Formula & Symmetry & System & Theory & Remark & Result & experiment \\
\hline
Ti$_2$MoC$_2$Si & P-6m2 & B$_{\mathrm{C}}$ center (next to 3 Mo and 3 Ti), site fraction 1/16 & r2SCAN+D3(BJ)-ATM & doubtful: the cells may differ in a second way, such as a distortion that only some of them made, so their differences needn't come from the stated change & D(E) averaged from about 0.4 eV below to about 0.4 eV above E$_F$ 0.375 states/eV per atom & - \\
Ca2Au3Zn4Al & P-4m2 & neutral Al-on-Au antisite (5-fold site), 30-atom cell & DFT (PBEsol) & - & D(E) averaged from about 0.4 eV below to about 0.4 eV above E$_F$ 0.439 states/eV per atom & - \\
MoWRh$_4$ & P-1 & - & r2SCAN+SOC & - & D(E) averaged from about 0.4 eV below to about 0.4 eV above E$_F$ 0.719 states/eV per atom & - \\
Ca$_2$Pd$_4$AgSb$_3$ & P-4m2 & In$_{\mathrm{Pd}}$ center (site 1 of 3), 25% In doping & WC & - & D(E) averaged from about 0.4 eV below to about 0.4 eV above E$_F$ 0.363 states/eV per atom & - \\
MgNb$_2$Ir$_2$ & P4/mbm & Ta$_{\mathrm{Nb}}$ center, site fraction 1/12 & DFT (PBEsol) & - & D(E) averaged from about 0.4 eV below to about 0.4 eV above E$_F$ 0.631 states/eV per atom & - \\
Nb$_3$Au & Pm-3n & - & revTPSS & - & D(E) averaged from about 0.4 eV below to about 0.4 eV above E$_F$ 1.178 states/eV per atom & - \\
LaCuZnGa$_2$ & I-4m2 & neutral V$_{\mathrm{Ga}}$ center, simulation box of 25 atoms & DFT (PBEsol) & - & D(E) averaged from about 0.4 eV below to about 0.4 eV above E$_F$ 0.565 states/eV per atom & - \\
nickeline (NiAs) & - & neutral V$_{\mathrm{As}}$ center, simulation box of 32 atoms & r2SCAN meta-GGA & - & D(E) averaged from about 0.4 eV below to about 0.4 eV above E$_F$ 0.536 states/eV per atom & - \\
NbMoS$_3$Se & Cm & - & rVV10 & - & D(E) averaged from about 0.4 eV below to about 0.4 eV above E$_F$ 0.419 states/eV per atom; degree of spin polarisation around E$_F$ 0.62 %; largest local spin magnetic moment μ$_{spin}$ 0.173 μB & - \\
Mn$_2$AlB$_2$ MAB phase & Cmmm & - & DFT (PBEsol) & - & D(E) averaged from about 0.4 eV below to about 0.4 eV above E$_F$ 0.594 states/eV per atom; degree of spin polarisation around E$_F$ 14.29 %; largest local spin magnetic moment μ$_{spin}$ 0.343 μB & ordered moment = 0.71 μB (for Mn, 1.6 K, neutron powder diffraction) \\
TaMoS3Se & P-3m1 & neutral S vacancy (site 1 of 3), 36-atom cell & r2SCAN+SOC & - & D(E) averaged from about 0.4 eV below to about 0.4 eV above E$_F$ 0.393 states/eV per atom & - \\
LaPd$_5$P & P4/mmm & - & DFT (PBEsol) & - & D(E) averaged from about 0.4 eV below to about 0.4 eV above E$_F$ 0.369 states/eV per atom & - \\
Zr$_2$Nb & P4/nmm & - & r2SCAN+SOC & - & D(E) averaged from about 0.4 eV below to about 0.4 eV above E$_F$ 1.373 states/eV per atom & - \\
GeSe & P63/mmc & - & r2SCAN+rVV10 & - & D(E) averaged from about 0.4 eV below to about 0.4 eV above E$_F$ 0.188 states/eV per atom & - \\
infinite-layer CaCuO$_2$ & - & - & DFT (PBEsol) & - & D(E) averaged from about 0.4 eV below to about 0.4 eV above E$_F$ 0.182 states/eV per atom & - \\
RhPt$_3$Al$_4$ & R3 & neutral V$_{\mathrm{Al}}$ center (next to 6 Al, 6 Pt and 1 Rh), simulation box of 32 atoms & HSE06 hybrid DFT & - & D(E) averaged from about 0.4 eV below to about 0.4 eV above E$_F$ 0.359 states/eV per atom & - \\